First-principles data

vdW-DF2 predicts that Mg2Cd4Zn2PTe7 in Cm (close pair) has a calculated widest gap near the Fermi level of 0.845 eV and a calculated gap between filled and empty levels of 0.000 eV.

DD-r2SCANH predicts that La4Ti3O12 in R-3 has a calculated widest gap near the Fermi level of 5.021 eV and a calculated gap between filled and empty levels of 5.021 eV. In experiments on it, the optical gap is 3.9 eV (at an unstated temperature, from a diffuse-reflectance Tauc plot, on a powder).

HSE06+D3(BJ) predicts that a Bi_{As} center in β-As2Te3 in R-3m (1/14 substitution) has a calculated widest gap near the Fermi level of 0.391 eV and a calculated gap between filled and empty levels of 0.391 eV. Experiment gives undoped As2Te3 (amorphous) an optical gap of 0.82 eV (298 K, Tauc gap).

DFT-PBEsol gives a Ca_{Cu} center in stannite CdCu2GeSe4 in I-42m (1/8 substitution) a calculated widest gap near the Fermi level of 0.354 eV and a calculated gap between filled and empty levels of 0.000 eV. Measurements on undoped CdCu2GeSe4 (stannite, I-42m) find a band gap of 1.29 eV (300 K, indirect).

DD-RSH-CAM predicts that Al2Ga3In3P8 in P-4 has a calculated widest gap near the Fermi level of 2.379 eV and a calculated gap between filled and empty levels of 2.379 eV.

DFT-HSE06 gives a neutral F interstitial in Si9C in I-4 (30-atom cell) a calculated widest gap near the Fermi level of 1.310 eV and a calculated gap between filled and empty levels of 0.000 eV.

HISS gives a S_{O} center (site 4 of 4) in Ta2Zn3O8 in C2/c (1/16 substitution) a calculated widest gap near the Fermi level of 4.768 eV and a calculated gap between filled and empty levels of 4.768 eV. Experimentally, undoped Ta2Zn3O8 (C2/c) has a band gap of 4.5 eV (powder, UV-Vis diffuse reflectance).

DFT-r2SCAN predicts that a Mg_{Fe} center in FeSr2O3F in I4mm (1/4 substitution) has a calculated widest gap near the Fermi level of 1.017 eV and a calculated gap between filled and empty levels of 0.000 eV.

DFT-r2SCAN gives MnKCl3 in P-1 a calculated widest gap near the Fermi level of 3.962 eV and a calculated gap between filled and empty levels of 3.962 eV.

RS-DDH predicts that a Fe_{Mo} center (site 3 of 4) in Mo2SSe3 in Pmm2 (1/8 substitution) (remark: doubtful) has a calculated widest gap near the Fermi level of 0.229 eV and a calculated gap between filled and empty levels of 0.229 eV.

r2SCAN+D3(BJ) predicts that chalcopyrite InCuTe2 has a calculated widest gap near the Fermi level of 0.496 eV and a calculated gap between filled and empty levels of 0.496 eV. In experiments on InCuTe2 (I-42d), the band gap is 1.01 eV (chalcopyrite).

r2SCANh predicts that SiO2 in I-42d has a calculated widest gap near the Fermi level of 7.465 eV and a calculated gap between filled and empty levels of 7.465 eV. As measured, SiO2 (amorphous, fused silica) has a band gap of 9.0 eV (298 K).

LC-ωPBE predicts that BiCdS2Cl in C2/m has a calculated widest gap near the Fermi level of 7.256 eV and a calculated gap between filled and empty levels of 7.256 eV.

HSEsol gives a neutral V_{Te} center in a sheet of InSiTe3 (supercell of 30 atoms) (remark: doubtful: the step to a band edge, which was taken from another method's bands, may not hold here) a calculated widest gap near the Fermi level of 1.396 eV and a calculated gap between filled and empty levels of 1.396 eV.

r2SCAN0 gives Li4Cl3Br in Pm-3m a calculated widest gap near the Fermi level of 8.591 eV and a calculated gap between filled and empty levels of 8.591 eV.

M06-SX predicts that β-CaB2H8 in P4_2/m has a calculated widest gap near the Fermi level of 7.030 eV and a calculated gap between filled and empty levels of 7.030 eV.